Calculated properties

When YGaN2 in R-3m is calculated with optB88-vdW, the formation energy is -1.2 eV per atom.
We ran GGA-PBE on Mg2ScGa3O8 in No. 8 (biaxial ε∥ = -1.5%, (001) plane) and found that its energy relative to the unstrained cell is 3.448 meV/atom and its mean in-plane stress, positive in tension is -3.119 GPa.
We ran PBE0 on Ga3ScO6 in No. 146 and found that its calculated smallest direct gap is 5.591 eV.
We ran GGA-PBE on HfCu2Al in No. 99 and found that its elastic constant C13 is 105.7 GPa, its elastic constant C33 is 160.1 GPa, its elastic constant C44 is 75.30 GPa and its Poisson's ratio (Hill average) is 0.332.
When ordered Hf0.75Zr0.25Se2 in No. 38 is calculated with SevenNet-0 (machine-learned potential), the bulk modulus is 95 GPa.
We ran GGA-PBE on PdPt3Ge2Si2 in No. 6 and found that its volume is 16 Å³ per atom.
When ZrSi2C2Sn in Imm2 is calculated with optB88-vdW, the density of states within about 0.2 eV of the Fermi level is 0.449 states/eV per atom.
When CuGaS2 in No. 156 is calculated with HSEsol, the calculated band gap is 0.0 eV. When CuGaS2 (phase not stated) is measured, the band gap is 2.4 eV (direct).
When Cd5ZnO6 in P-3m1 (+1.5% biaxial strain in the (0001) plane) is calculated with CHGNet 0.3.0 (machine-learned potential), the volume is 13 Å³ per atom.
We ran GGA-PBE on Cu3Al5 in Pmm2 (-1.5% uniaxial strain along [001]) and found that its lattice constant a is 3.795 Å, its lattice constant b is 5.675 Å, its lattice constant c is 5.352 Å, its density is 4.689 g/cm³, its mean distance to the nearest neighbour is 2.624 Å and its shortest distance from Cu to its first shell of neighbours is 2.594 Å.
We ran GGA-PBEsol on RuIr in P-6m2 (-3% biaxial strain in the (0001) plane) and found that its strain normal to the (0001) plane is 1.710 %.
We ran PET-MAD-S 1.6+D3(BJ) (machine-learned potential) on ZrSnS2Se2 in No. 156 (+1% [1-100] uniaxial strain) and found that its volume is 24 Å³ per atom.
When Hf3ZrC2N2 in P4mm (on the lattice of Hf3TiC2N2) is calculated with GGA-PBE, the density of states within about 0.2 eV of the Fermi level is 0.197 states/eV per atom.
When Sc4InN5 in C2/m is calculated with r²SCAN, the volume is 12 Å³ per atom.
When TiGeSiO6 in No. 3 (-3% (001) biaxial strain, out-of-plane dimension fixed) is calculated with r²SCAN (remark: doubtful), the hole mass (harmonic mean over directions) is 2.541 m_e and the energy relative to the unstrained cell is 23.51 meV/atom.
When NbAg in No. 129 is calculated with revPBE, the density of states within about 0.2 eV of the Fermi level is 0.796 states/eV per atom and the mean Fermi velocity is 4.008 10⁵ m/s.
When MgNiO2 in C2/m (-0.75% biaxial strain in the (001) plane) is calculated with r2SCAN+rVV10, the largest spin moment on one atom is 1.668 μB.
When NaGaH4 in No. 137 is calculated with AM05, the volume is 13 Å³ per atom. When NaGaH4 (Cmcm) is measured, the volume is 13.32 Å³/atom (diffraction).
When ordered In0.75Ga0.25N in No. 6 ([001], [010] shear strain component = +4.5%) is calculated with HSE03, the calculated smallest direct gap is 0.797 eV.
When Ge3As4 in P63 is calculated with SevenNet-0 (machine-learned potential), the volume is 28 Å³ per atom.
When SnSi2Ge3 in No. 21 is calculated with GLLB-SC, the calculated smallest direct gap is 0.700 eV.
When BaScIr6Si4 in No. 191 (at p = 12 GPa) is calculated with LDA (remark: doubtful), the density of states within about 0.4 eV of the Fermi level is 0.324 states/eV per atom.
When CuBSi in No. 194 is calculated with GGA-PBEsol, the density is 4.868 g/cm³, the mean distance to the nearest neighbour is 2.184 Å, the lattice constant a is 3.399 Å, the lattice constant c is 6.986 Å and the mean distance from the Cu site to its 12 nearest neighbours is 2.627 Å.
When InGa2N3 in No. 119 (+2% [001] uniaxial strain) is calculated with GGA-PBEsol, the mean electron effective mass is 0.08 electron masses.